We ran DFT-r2SCAN on intermetallic Ti₂Nb₅Mo₄ (No. 12) and found that its magnetic moment per atom is 0.00 μB per atom.

When Sn6S5 (C2/m) is calculated with r2SCAN+rVV10, the formation energy is -0.32 eV per atom.

We ran DFT-r2SCAN on skutterudite cobalt triarsenide and found that its cell volume per atom is 17.2 Å³/atom. Experimentally, it has a volume of 17.20 Å³/atom (diffraction).

When MgTi2O5 (C2/c) (temperature: 300) is calculated with Boltzmann equation in r2SCAN, the r2SCAN direction-averaged lattice thermal conductivity κ_L at 300 K is 7.18 W m-1 K-1, the worst-direction phonon thermal conductivity k_ph at 300 K (Boltzmann transport, r2SCAN) is 6.77 W m-1 K-1, the ratio of maximum to minimum directional lattice thermal conductivity at 300 K from the Boltzmann transport equation with the r2SCAN functional is 1.18, the average frequency-normalised phonon linewidth at 300 K (Boltzmann transport, r2SCAN) is 2.46 % and the wave-like tunneling fraction of the lattice thermal conductivity at 300 K from the Boltzmann transport equation with r2SCAN is 10.85 %.

When intermetallic La₃Ag₂Tl (No. 164) is calculated with r2SCAN, for the best-conducting or the mean polarisation (remark: above a zero of ε1 at 3.89 eV that is too damped to count), the lowest plasmon energy for the most conductive or the average polarisation is 10.88 eV.

When VAl2 (I41/amd) is calculated with DFT-r2SCAN, the elastic shear modulus is 90 GPa and the Young's modulus is 221 GPa.

When intermetallic Au₂ZnAl₂(011̄2) (No. 164) is calculated with DFT-r2SCAN, the electron work function is 4.38 eV.

When rhombohedral double perovskite Ba₂BiSbO₆(101̄4) is calculated with DFT-r2SCAN, the E_surf is 0.70 J m-2.

We ran anisotropic Eliashberg theory in r2SCAN on La2Au3In5 (Cmc21) and found that its anisotropic Eliashberg T_c (r2SCAN) is 1.2 K.

We ran Boltzmann equation in the hybrid HSE06 on the lead holmium oxide PbHo₂O₂ (No. 63) (temperature: 300) (remark: without scattering by electrons; metallic, and in good metals electrons carry most of the heat; the lattice part leaves out scattering by electrons, so may be too high) and found that its orientation-averaged phonon thermal conductivity at 300 K calculated with the HSE06 hybrid functional is 5.25 W m-1 K-1, its HSE06 Boltzmann-transport lattice thermal conductivity κ_l along the poorest-conducting direction at 300 K is 1.43 W m-1 K-1 and its anisotropy factor κ_lat(max)/κ_lat(min) at T = 300 K from the BTE with the HSE06 hybrid functional is 5.28.

We ran DFT-r2SCAN on the magnesium hafnium nitride MgHf₂N₃ (No. 62) and found that its elastic shear modulus is 183 GPa and its Young's modulus is 439 GPa.

When the (112̄) face of iron germanide Fe₇Ge₃ (No. 12) is calculated with DFT-r2SCAN, the E_surf is 1.39 J m-2.

When Hf4C3 (R-3m) is calculated with DFT-r2SCAN, the density is 12.51 g cm⁻³, the formation energy ΔE_cp relative to the most competing phases is 36 meV/atom, the energy of cohesion is 7.85 eV per atom and the total DOS at the Fermi energy is 0.37 per eV per atom.

When ZnSc₂S₄ thiospinel is calculated with DFT-r2SCAN, the aa component of the lattice thermal conductivity tensor at 300 K (BTE with r2SCAN force constants) is 9.05 W m-1 K-1, the κ_lat,b (300 K, BTE, r2SCAN) is 9.05 W m-1 K-1, the c-axis lattice thermal conductivity at 300 K from the Boltzmann transport equation with r2SCAN is 9.05 W m-1 K-1, the phonon MFP at 50% of cumulative κ_L at 300 K from the Boltzmann transport equation with r2SCAN is 133.2 nm, the average LTC at 300 K excluding isotope scattering, from r2SCAN Boltzmann transport calculations is 9.14 W m-1 K-1 and the relative weight of four-phonon processes in the scattering of heat-conducting phonons at 300 K (r2SCAN Boltzmann transport) is 5.7 %.

When the hafnium selenide Hf₄Se (No. 122) is calculated with DFT-r2SCAN, the formation energy is -0.47 eV per atom.

When the yttrium zirconium oxide Y₄Zr₃O₁₂ (No. 2) is calculated with DD-r2SCANH with spin-orbit coupling, the E_g^dir − E_g (DD-r2SCANH) is 0.14 eV.

When KNOF2 (Pnma) is calculated with DFT-HSE06, the calculated bandgap energy is 5.09 eV.

When tin ditelluride (SnTe₂) (No. 164) is calculated with HSE06+D3, the cell volume per atom is 28.9 Å³/atom.

We ran DFT-r2SCAN on intermetallic MoNi₈ (No. 139) and found that its largest site-resolved magnetic moment is 0.34 Bohr magnetons, its μ_0M is 0.21 T, its abs(P(E_F)) is 53 % and its energy of the lowest non-ferromagnetic order relative to the ferromagnetic state is 8 meV per magnetic atom.

When the gallium ruthenium oxide GaRuO₄ (No. 14) is calculated with DFT-r2SCAN, the calculated smallest valence-to-conduction band separation at the same k-point is 0.55 eV.

We ran the RPA on formation and cohesion (on r2SCAN's orbitals) on CsCl-type LiAg and found that its ΔE_f^RPA is -0.15 eV per atom and its atomisation energy per atom within the random phase approximation (RPA) is 2.24 eV per atom.

We ran r2SCAN+U on Li₄Ni₃Mn(PO₄)₄ (No. 6) and found that its magnetic moment per atom is 0.11 μB per atom.

We ran DFT-r2SCAN on intermetallic WNi₉Ga₂ (No. 123) and found that its elastic shear modulus is 102 GPa and its Young's modulus is 266 GPa.

We ran DFT-r2SCAN on the silver cadmium telluride AgCdTe₄ (No. 14) and found that its compression modulus is 44 GPa.

We ran G0W0@r2SCAN on the indium telluride In₅Te₆ (No. 12) and found that its G0W0/r2SCAN relative band narrowing at E_F is -1 %, its G0W0 occupied bandwidth (r2SCAN starting point) is 7.14 eV and its G_0W_0(r²SCAN) QP spectral weight Z at the Fermi energy is 0.722.

We ran DFT-HSE06 on Li4GeO4 (Cmcm) and found that its calculated smallest valence-to-conduction band separation at the same k-point is 6.19 eV.

We ran DFT-r2SCAN on the (023) surface of Sc4GeS2 (Cmcm) and found that its E_surf is 1.09 J m-2.

We ran DFT-r2SCAN on the hafnium nickel arsenide HfNi₄As₂ (No. 136) and found that its magnetic moment per atom is 0.00 μB per atom.

We ran Boltzmann equation in r2SCAN on CuPt-ordered GaAlAs₂ and found that its wave-like tunneling fraction of the lattice thermal conductivity at 300 K from the Boltzmann transport equation with r2SCAN is 0.15 %, its ratio of maximum to minimum directional lattice thermal conductivity at 300 K from the Boltzmann transport equation with the r2SCAN functional is 1.18, its worst-direction phonon thermal conductivity k_ph at 300 K (Boltzmann transport, r2SCAN) is 39.22 W m-1 K-1, its average frequency-normalised phonon linewidth at 300 K (Boltzmann transport, r2SCAN) is 0.31 % and its r2SCAN direction-averaged lattice thermal conductivity κ_L at 300 K is 43.9 W m-1 K-1. In the lab, Al0.5Ga0.5As (alloy, F-43m) shows a thermal conductivity of 11 W/(m K) (alloy).

When the (10-10) surface of Sc3Cu2Ga (P-3m1) is calculated with DFT-r2SCAN, the E_surf is 1.54 J m-2.

We ran DFT-r2SCAN on the (101̄1) face of lithium iron germanide LiFe₆Ge₄ (No. 166) and found that its electron work function is 4.18 eV.

We ran TASK on Be2Ge2As3P (C2) and found that its calculated energy difference ΔE_g between the smallest direct and fundamental band gaps in TASK is 0.51 eV.